Task: estimate the DFT-PBEsol result for antifluorite potassium monoxide.
Answer: Voigt–Reuss–Hill shear modulus 14.17 GPa, VRH Young's modulus 36.91 GPa, elastic stiffness c11 67.43 GPa, elastic stiffness c12 12.99 GPa, elastic stiffness c44 8.86 GPa and highest Γ-point phonon frequency of the simulation cell 303.6 1/cm

Task: estimate the PBE0 result for cubic aluminum arsenide (+4.5% strain along the [001] axis, no transverse cell relaxation).
Answer: calculated band gap E_g 2.71 eV
Measurements on unstrained AlAs (F-43m) find a band gap of 2.15 eV (300 K).

Task: estimate the DFT (LDA) result for tetragonal potassium tetrabromopalladate (P4/mmm) (+1% uniaxial strain parallel to [001]).
Answer: strain energy 0.217 meV atom⁻¹ and uniaxial stress (+ tensile, − compressive) 0.221 GPa

Q: What does DFT-PBEsol give for tetragonal Hf2Ge (I4/mcm) (+1.2% (001) biaxial strain)?
A: The volume per atom is 19.1 Å³ per atom.

Task: estimate the DFT-PBEsol result for cubic titania (Fm-3m).
Answer: volume per atom 9.1 Å³ per atom
In experiments on TiO2 (P42/mnm), the volume is 10.39 Å³/atom (300 K, diffraction).

Task: estimate the PW91 result for TiCuAl2 (P4/mmm).
Answer: volume per atom 14.8 Å³ per atom

Task: estimate the PET-MAD-S 1.6 (machine-learned potential) result for CaF2-type Ga2Pt.
Answer: volume per atom 17.5 Å³ per atom
Experiment gives Ga2Pt (Fm-3m) a volume of 17.21 Å³/atom (diffraction).

Task: estimate the DFT (LDA) result for MgHg2S3 (I-4m2) (remark: doubtful: it includes the strain energy of another functional's geometry).
Answer: E_form -0.69 eV/atom

Task: estimate the DFT-PBEsol result for hcp scandium (-4.5% strain along the [0001] axis, no transverse cell relaxation).
Answer: mean density of states in a window of roughly ±0.2 eV centred on E_F 1.709 states/eV per atom, ⟨v_F⟩ 2.799 10⁵ m/s, free-carrier plasma energy averaged over all directions 4.286 eV, basal-plane Drude plasma energy ħω_p 3.480 eV, free-carrier plasma energy in the c direction 5.557 eV and orientation-averaged ρλ product 8.353 10⁻¹⁶ Ω m²

Q: What does DFT-PBEsol give for NaCl-type strontia (remark: without LO-TO splitting)?
A: The highest Γ-point phonon frequency is 206 1/cm.
Experimentally, SrO (Fm-3m) has a highest zone-centre phonon of 224.2 cm⁻¹ (TO mode).

Q: What does DFT-HSE06 give for zinc-blende BP (F-43m) (at 12 GPa)?
A: The calculated E_g^dir is 4.463 eV.
Experiment gives BP (F-43m) a smallest direct gap of 4.25 eV (film, photo- and electroreflectance).

Q: What does DFT-r2SCAN give for cubic Mo2WTa (Fm-3m)?
A: The E_form is -0.14 eV/atom.

Q: What does DFT-PBEsol give for B2AsSb (P-4m2)?
A: The Voigt–Reuss–Hill shear modulus is 102.6 GPa, the VRH Young's modulus is 239.6 GPa, the elastic stiffness c11 is 268.0 GPa, the elastic stiffness c12 is 23.10 GPa and the elastic stiffness c13 is 66.84 GPa.

Q: What does PET-OMat-S (machine-learned potential) give for zinc-blende ZnSe (F-43m)?
A: The volume per atom is 23.6 Å³ per atom.
As measured, ZnSe (F-43m) has a volume of 22.55 Å³/atom (diffraction).

Q: What does DFT-PBEsol give for tetragonal Al2InP3 (I-4m2)?
A: The volume per atom is 22.0 Å³ per atom.

Q: What does GFN1-xTB (tight binding) give for tetragonal ordered In0.25Ga0.75P (P-4m2)?
A: The volume per atom is 23.1 Å³ per atom.

Task: estimate the PET-OMAD-S (machine-learned potential) result for greenockite (cadmium(II) sulfide) (at 3 GPa) (remark: without LO-TO splitting).
Answer: highest Γ-point phonon frequency 317 1/cm
Measurements on CdS (F-43m) find a highest zone-centre phonon of 246 cm⁻¹ (film, 4.1 nm, 100 K, in situ resonant Raman).

Task: estimate the DFT-PBEsol result for tetragonal ordered Sn0.25Si0.75 (P-4m2) (-0.75% (001) biaxial strain).
Answer: calculated band gap E_g 0.00 eV

Task: estimate the DFT-PBEsol result for YScInN3 (P3m1).
Answer: lowest zone-center optical phonon frequency (negative if imaginary) 104.0 1/cm, orientationally averaged electronic relative permittivity ε_r,∞ 9.373 and polarization-averaged long-wavelength refractive index 3.062

Task: estimate the GW (G0W0 from PBEsol) result for rorisite (CaFCl) (P4/nmm) (at 2 GPa).
Answer: calculated E_g^dir 8.789 eV

Task: estimate the DFT (LDA) result for TiNiSi (F-43m) (-1.2% uniaxial strain along [001]).
Answer: strain energy 1.567 meV atom⁻¹

Q: What does DFT-PBEsol give for half-Heusler PtTiGe (at 12 GPa)?
A: The B_0 is 222 GPa.

Task: estimate the DFT-PBEsol result for trigonal NbTiN (P3m1).
Answer: orientation-averaged ρλ product 29.57 10⁻¹⁶ Ω m², resistivity–mean free path product in the basal plane 32.98 10⁻¹⁶ Ω m², out-of-plane (c-axis) ρλ product 24.51 10⁻¹⁶ Ω m², Poisson's ratio (Voigt–Reuss–Hill average) 0.290, longitudinal sound velocity v_l (polycrystalline) 7.493 km/s and S-wave velocity of the polycrystalline material 4.075 km/s

Q: What does rev-vdW-DF2 give for hexagonal silicon carbide (P-6m2) (-1% (0001) biaxial strain)?
A: The elastic stiffness c33 is 33.24 GPa, the elastic stiffness c44 is 9.46 GPa, the strain energy is 6.238 meV atom⁻¹, the average in-plane stress (tensile positive) is -7.239 GPa and the Poisson's ratio (Voigt–Reuss–Hill average) is 0.258.
When unstrained SiC (α, P63mc) is measured, the Poisson's ratio is 0.142 (ceramic, 298 K, sintered).